Calculations on Tl₂(C₃H₆)(B₁₂H₁₂) in P3, trigonal with r²SCAN+rVV10 yield a calculated bandgap energy of 4.84 eV. With r²SCAN+rVV10, we obtain for B₃H₄N₃Si in P2₁/c, monoclinic a calculated bandgap energy of 4.67 eV. With HSE06, we obtain for LaNbO4 in I41/a a calculated bandgap energy of 5.78 eV. In experiments on LaNbO4 (monoclinic fergusonite, C2/c), the band gap is 4.35 eV (powder, UV-vis diffuse reflectance). Calculations on Ca₅O₁₈Ti₆Zn in P3, trigonal with HSE06 yield a calculated bandgap energy of 4.49 eV. Calculations on Cl₄Cu₂LiRb in I222, orthorhombic with r²SCAN+rVV10 yield a calculated bandgap energy of 2.50 eV. Calculations on CuCdTeI in P3m1 with HSE06 yield a calculated bandgap energy of 1.93 eV. With HSE06, we obtain for H₆MgSr₂ in P3̄m1, trigonal a calculated bandgap energy of 3.72 eV. With r²SCAN+rVV10, we obtain for CsSbTe in P2₁/m, monoclinic a calculated bandgap energy of 0.11 eV. Calculations on GaAl2AsS3 in Cm with HSE06 yield a calculated bandgap energy of 2.09 eV. With HSE06, we obtain for half-Heusler AlLiSi a calculated bandgap energy of 0.47 eV. Calculations on AgWO₃(OH)·H₂O in P2₁, monoclinic with DD-r²SCANH with spin-orbit coupling yield a calculated bandgap energy of 3.65 eV. Calculations on O₈TiZr₃ in Fmm2, orthorhombic with r2SCAN yield a calculated bandgap energy of 3.85 eV. Calculations on BeCaO₄Si in I4̄, tetragonal with DD-RSH-CAM yield a calculated bandgap energy of 9.79 eV. With PBEsol, we obtain for CaCu5-type LaNi₅ in P6/mmm, hexagonal a calculated bandgap energy of 0.00 eV. When it is measured, the band gap is 0 eV (Haucke compound, a metal, no gap). With r²SCAN+rVV10, we obtain for Br₂O₄S in Fdd2, orthorhombic a calculated bandgap energy of 2.70 eV. With HSE06, we obtain for Li₂Mo₂N₄Zn in P3m1, trigonal a calculated bandgap energy of 0.21 eV. Calculations on β-K₂Te₂ in P6₃/mmc, hexagonal with r²SCAN+rVV10 yield a calculated bandgap energy of 0.94 eV. With HSE06, we obtain for LuNbO4 in I41/amd a calculated bandgap energy of 5.74 eV. With r²SCAN+rVV10, we obtain for AlO₄P in C2/c, monoclinic a calculated bandgap energy of 6.30 eV. Experimentally, AlO4P (phase not stated) has an optical gap of 8.1 eV. With r2SCAN, we obtain for As₂CaMn₂ in P6₃/mmc, hexagonal a calculated bandgap energy of 0.19 eV. With r2SCAN, we obtain for Au₂Th in P6/mmm, hexagonal a calculated bandgap energy of 0.00 eV. With GW (G0W0 from r²SCAN), we obtain for spinel Na₂O₄W a calculated bandgap energy of 7.87 eV. With HSE06, we obtain for CdN₆ in R3̄m, rhombohedral a calculated bandgap energy of 4.23 eV. Calculations on Al₅O₁₂Pr₃ in Ia3̄d, cubic with HSE06 (remark: 4f levels left out) yield a calculated bandgap energy of 5.27 eV. Calculations on Ge₂O₇Y₂ in P4₁2₁2, tetragonal with HSE06 yield a calculated bandgap energy of 5.86 eV. With HSE06, we obtain for S₄SiSn₂ in C2/c, monoclinic a calculated bandgap energy of 1.96 eV. Experimentally, S4SiSn2 (monoclinic, P21/c) has a band gap of 2.0 eV. With HSE06, we obtain for LiMoS2 in P-1 a calculated bandgap energy of 1.63 eV. With HSE06, we obtain for ZrNBr in Pmmn a calculated bandgap energy of 2.86 eV. With r2SCAN, we obtain for antiperovskite AlCY₃ a calculated bandgap energy of 0.00 eV. Calculations on NaLiS in P4/nmm with HSE06 yield a calculated bandgap energy of 4.26 eV. With HSE06, we obtain for CdK₂Sn₄ in Imm2, orthorhombic a calculated bandgap energy of 0.94 eV. With r2SCAN, we obtain for AgZn₇ in Fm3̄m, cubic a calculated bandgap energy of 0.00 eV.